When Nb2WMoS8 (space group No. 8) (-4.5% uniaxial strain along [001], other dimensions held) is calculated with DFT (LDA), the computed VBM–CBM gap is 0.0 eV.
We ran PBEsol+D3(BJ) on Cd2ZnS3 (space group No. 44) and found that its computed VBM–CBM gap is 1.1 eV.
When GeSi4C5 (space group R3m) is calculated with optB88-vdW, the computed VBM–CBM gap is 0.0 eV.
When an isolated sheet of WTe2 (tungsten ditelluride) is calculated with revPBE, the computed VBM–CBM gap is 1.0 eV.
We ran PBE+D3(BJ) on Ag7In3 (space group No. 156) (-2.25% biaxial strain in the (0001) plane, other dimensions held) and found that its computed VBM–CBM gap is 0.0 eV.
We ran HSE06+D3(BJ) on In2Al3P3As2 (space group No. 160) and found that its computed VBM–CBM gap is 2.1 eV.
When unstrained Ga0.2In0.8P (alloy, F-43m) is measured, the band gap is 1.54 eV (single crystal, 300 K, direct, absorption). When In4GaP5 (space group No. 44) (+3% uniaxial strain along [001]) is calculated with DFT-PBEsol, the computed VBM–CBM gap is 0.6 eV.
We ran RPBE on CsIn4Se3 (space group P4/mmm) and found that its computed VBM–CBM gap is 0.0 eV.
Experimentally, Ga2O3 (C2/m) at ambient pressure has a band gap of 4.9 eV (bulk). We ran PBE0@PBE on bixbyite gallium(III) oxide (at 20 GPa) and found that its computed VBM–CBM gap is 5.4 eV.
When Al2NP (space group No. 160) is calculated with r2SCAN0, the computed VBM–CBM gap is 1.2 eV.
We ran PW91 on La2Zr2O7 (space group Fd-3m) (-1% uniaxial strain along [111]) and found that its computed VBM–CBM gap is 3.9 eV.
In experiments on unstrained Ba2YNbO6 (Fm-3m), the band gap is 3.8 eV (powder, diffuse reflectance). When cubic double perovskite BYNO (+1.5% biaxial strain in the (001) plane) is calculated with DFT-r2SCAN, the computed VBM–CBM gap is 3.4 eV.
When ScPbPI2 (space group No. 187) is calculated with DFT-HSE06, the computed VBM–CBM gap is 1.5 eV.
Experimentally, unstrained MoN (hexagonal, ordered, P63mc) has a band gap of 0 eV (a metal, no gap). When MoN (molybdenum mononitride) (space group No. 194) (+0.8% biaxial strain in the (10-10) plane) is calculated with DFT-r2SCAN, the computed VBM–CBM gap is 0.0 eV.
We ran PBE0@PBE on an isolated sheet of Hf2Se3S (-1.6% uniaxial strain along a shortest lattice vector) and found that its computed VBM–CBM gap is 1.8 eV.
We ran PBE0 on ScAlN2 (space group P4/mmm) and found that its computed VBM–CBM gap is 2.6 eV.
Experiment gives Y2O3 (Ia-3) a band gap of 5.6 eV (approximate). We ran DFT-PBE on Y2O3 (yttria) (space group No. 167) and found that its computed VBM–CBM gap is 4.6 eV.
We ran HSE06@PBE on antifluorite sodium selenide and found that its computed VBM–CBM gap is 3.0 eV.
We ran optB86b-vdW on Na9Ga4 (space group No. 63) and found that its computed VBM–CBM gap is 0.0 eV.
We ran RPBE+D3(BJ) on AlBNP (space group No. 187) (+1.5% biaxial strain in the (0001) plane) and found that its computed VBM–CBM gap is 0.5 eV.
We ran HSE03 on La3Ge2N3O4 (space group No. 71) and found that its computed VBM–CBM gap is 1.2 eV.
When KTa0.5Nb0.5O3 (alloy) is measured, the band gap is 3.6 eV. We ran GW (G0W0 from PBE) on K2TaNbO6 (space group No. 123) and found that its computed VBM–CBM gap is 2.7 eV.
We ran DFT-PBEsol on Co4NiSi10 (space group Immm) (+0.8% biaxial strain in the (001) plane) and found that its computed VBM–CBM gap is 0.0 eV.
Experiment gives unstrained Zn3P2 (P42/nmc) a band gap of 1.5 eV. We ran DFT-PBEsol on alpha-zinc phosphide (+1.5% biaxial strain in the (100) plane) (remark: doubtful: the gap is so narrow that the bands may be crossed or inverted) and found that its computed VBM–CBM gap is 0.1 eV.